First-principles data

[DD-RSH-CAM] ilmenite-type MgGeO3 (R-3), Ru substituting for Mg, 1 in 8: calculated widest gap near the Fermi level = 5.084 eV, calculated gap between filled and empty levels = 5.084 eV; vs experiment: undoped MgGeO3 (Pbca): optical gap 5.68 eV (polycrystal, 295 K, diffuse reflectance)
[vdW-DF] Au6SrSi (R-3m, rhombohedral), (10-10) surface plane, 9.7 Å thin film (remark: doubtful: it includes the strain energy of another functional's geometry): surface energy = 0.61 J/m2
[r2SCAN] TiMnSb (Pnma), (001) surface, 11.7 Å film (remark: doubtful): work function = 4.20 eV
[r2SCAN] WTa (P-1, triclinic), neutral V_{W} defect (site 3 of 4), W-rich limit, 32-atom supercell: defect formation energy = 3.93 eV
[HSE06] Al6Pt4Ca (P-6m2, hexagonal), Hg_{Al} defect (5-fold site), 1/18 substitution: substitution energy = 1.80 eV
[PET-MAD-S 1.6 (machine-learned potential)] ordered Sr0.25Ca0.75Mg (P4/mmm, tetragonal), neutral Sr_{Mg} defect, 32-site supercell, all Δμ = 0 relative to the elemental phases: defect formation energy = 0.74 eV
[PBEsol] WNbTi8N10 (Cmmm, orthorhombic): volume = 9.5 Å³/atom
[PBEsol+D3(BJ)] Cs2Na2Tl2BiSb (Pm) (remark: doubtful: it includes the strain energy of another functional's geometry): energy of mixing from CsNaTlBi and CsNaTlSb in the R3m structure = 0.939 meV/atom
[PBEsol] Cu5Ni3 (Cmmm, orthorhombic): volume = 10.9 Å³/atom
[PET-OMat-S (machine-learned potential)] ScNa2SbTe4 (P2/m, monoclinic), Ti_{Sb} defect, 1/4 substitution: substitution energy = -1.16 eV
[PBEsol] Pt2Eu (Fd-3m, cubic), Fe_{Pt} defect, 1/16 substitution: substitution energy = 1.42 eV
[PET-OMat-S (machine-learned potential)] W3Ta3SiGe2 (P-6, hexagonal): volume = 16.0 Å³/atom